Volume: theory against experiment

C3H2K2O5 (P21/c). Calculations give 12.61 Å³/atom with r2SCAN+rVV10. Experiment gives 13.12 Å³/atom (295 K, diffraction).

rock-salt ErS. Calculations give 19.52 Å³/atom with GGA-PBEsol and 20.13 Å³/atom with r²SCAN. In the lab it is 20.15 Å³/atom (diffraction).

C6H18Cl2N2O2Zn (P21). Calculations give 9.69 Å³/atom with r2SCAN+rVV10. Measurements give 10.12 Å³/atom (diffraction).

C20H16Cl2O4 (P-1). Calculations give 9.94 Å³/atom with r2SCAN+rVV10. Experiment gives 10.60 Å³/atom (296 K, diffraction).

C12H14N2S6 (P-1). Calculations give 11.07 Å³/atom with r2SCAN+rVV10. Experiment gives 11.54 Å³/atom (150 K, diffraction).

C4H12O10Sr (P-1). Calculations give 9.03 Å³/atom with r2SCAN+rVV10. In the lab it is 9.45 Å³/atom (298 K, diffraction).

argutite (GeO2). Calculations give 9.27 Å³/atom with PBE0, 9.341 Å³/atom with r²SCAN and 9.426 Å³/atom with GGA-PBEsol. Experiment gives 9.21 Å³/atom (diffraction), 9.22 Å³/atom (diffraction) and 9.26 Å³/atom (diffraction).

Yb2AlSi2 (P4/mbm). Calculations give 19.95 Å³/atom with r²SCAN. Measurements give 19.34 Å³/atom (diffraction).

FeP4O11 (P-1). Calculations give 12.75 Å³/atom with r2SCAN+U. In the lab it is 12.67 Å³/atom (293 K, diffraction).

Mn3PtN antiperovskite. Calculations give 11.97 Å³/atom with GGA-PBE and 12.7 Å³/atom with r²SCAN. Experiment gives 12.53 Å³/atom (diffraction).

LiZnPO4 (Cc). Calculations give 12.14 Å³/atom with PBE0, 12.03 Å³/atom with GGA-PBEsol and 11.95 Å³/atom with r²SCAN. In the lab it is 11.97 Å³/atom (diffraction) and 12.02 Å³/atom (diffraction).

LiErO2 (P21/c). Calculations give 12.46 Å³/atom with r²SCAN. In the lab it is 12.66 Å³/atom (diffraction).

C7H6N2O8 (C2). Calculations give 9.624 Å³/atom with r2SCAN+D3(BJ), 9.729 Å³/atom with rVV10 and 9.44 Å³/atom with r2SCAN+rVV10. In the lab it is 10.34 Å³/atom (293 K, diffraction).

CrSe (P63/mmc). Calculations give 15.52 Å³/atom with DFT-LDA, 19.26 Å³/atom with HSE and 19.26 Å³/atom with r²SCAN. In the lab it is 17.97 Å³/atom (diffraction) and 17.69 Å³/atom (diffraction).

PuPt3 (Pm-3m). Calculations give 18 Å³/atom with GGA-PBE, 17.72 Å³/atom with r²SCAN and 16.95 Å³/atom with GGA-PBEsol. Measurements give 17.32 Å³/atom (diffraction) and 17.29 Å³/atom (diffraction).

C6H9N3O2 (P212121). Calculations give 8.38 Å³/atom with r2SCAN+rVV10. Measurements give 8.77 Å³/atom (105 K, diffraction).